Simulation summary

1. CuPdBiSe3 in P212121: PET-OMat-S+D3(BJ) (machine-learned potential) (remark: doubtful: it relaxed to a cell whose proportions differ from the given one's by over 8%) V/N 22.0 Å^3/atom [observed: volume = 22.66 Å³/atom (diffraction)]
2. Cr4Al in I4/m: PET-OMat-S (machine-learned potential) V/N 12.0 Å^3/atom
3. Ag2Al3 in C2/m: PET-OMAD-S (machine-learned potential) V/N 16.2 Å^3/atom
4. Ti3Nb2Ru5 in P2/m: r²SCAN V/N 14.9 Å^3/atom
5. antifluorite Be2C: r²SCAN+D3(BJ) V/N 6.7 Å^3/atom [observed: volume = 6.77 Å³/atom (diffraction)]
6. Sr3Ca4Zn in P4/mmm: PET-MAD-S 1.6 (machine-learned potential) V/N 42.3 Å^3/atom
7. Sn2S3 in P21/m, #11: BEEF-vdW V/N 26.2 Å^3/atom [observed: Sn2S3 (Pnma): volume = 23.34 Å³/atom (diffraction)]
8. HfAuAl in P63/mmc, #194: r²SCAN V/N 17.8 Å^3/atom
9. Sc2HfZr3Al6 in Imm2: PET-OMAD-S (machine-learned potential) V/N 18.7 Å^3/atom
10. ScBr3 in R-3, #148: HSE06+D3 V/N 31.9 Å^3/atom
11. Y2Sc3SiTe5 in C2/m, #12: MACE-MPA-0 (machine-learned potential) V/N 29.0 Å^3/atom
12. YMoAs3 in P21/m, #11: r²SCAN V/N 30.1 Å^3/atom
13. Sb2Se3 in P21/c, #14: r²SCAN+D3(BJ) V/N 28.5 Å^3/atom [observed: Sb2Se3 (Pnma): volume = 27.09 Å³/atom (diffraction)]
14. Zr3N2 in Immm, #71: PBEsol V/N 14.3 Å^3/atom
15. Rh2CoSe6 in C2/m, #12: MACE-MPA-0 (machine-learned potential) V/N 19.0 Å^3/atom
16. Ni2Pt2Al3Si5 in Fmm2: PBEsol V/N 14.8 Å^3/atom
17. SrMg5Te5Se in Cm, #8: PET-OMAD-S+D3(BJ) (machine-learned potential) V/N 25.1 Å^3/atom
18. MnFe3 in I4/mmm, #139: PET-OMat-S (machine-learned potential) V/N 11.2 Å^3/atom
19. AgCu3Al2 in P3m1, #156: EAM (force field) V/N 14.5 Å^3/atom
20. CdSnSb2 in I-42d: HSE06 V/N 34.7 Å^3/atom
21. β-cristobalite-type GeO2 in I-42d, #122: HSE06 (remark: doubtful: two programs disagree under PBEsol) V/N 16.6 Å^3/atom [observed: GeO2 (P42/mnm): volume = 9.20 Å³/atom (diffraction)]
22. La2RhPdGe4 in Amm2, #38: MACE-MPA-0 (machine-learned potential) V/N 21.3 Å^3/atom
23. NaBiW2O8 in C2/m, #12: PBEsol V/N 13.2 Å^3/atom
24. Nb3Al2 in P4/mbm, #127: PET-MAD-S 1.6 (machine-learned potential) V/N 17.1 Å^3/atom
25. Li3PSO3 in Cm: r²SCAN V/N 11.8 Å^3/atom
26. Na3CuHg2Ge2S8 in C2: PBEsol V/N 23.3 Å^3/atom
27. Cd2Hg2ZnSe2S3 in Cm, #8: HSE06 V/N 25.8 Å^3/atom
28. Ba2SeTe in P4/mmm, #123: r²SCAN V/N 40.6 Å^3/atom
29. Ba2Sc2Au2Te3Se3 in Pm, #6: PET-MAD-S 1.6 (machine-learned potential) V/N 29.2 Å^3/atom
30. Sr3Al2As4 in C2/m, #12: r²SCAN V/N 27.3 Å^3/atom
31. Ag2AlGaCl2Br6 in P1: HSE06 (remark: doubtful: the cell may not be fully relaxed) V/N 35.0 Å^3/atom
32. Zr8Cu2GaPd in P422, #89: PBEsol V/N 19.0 Å^3/atom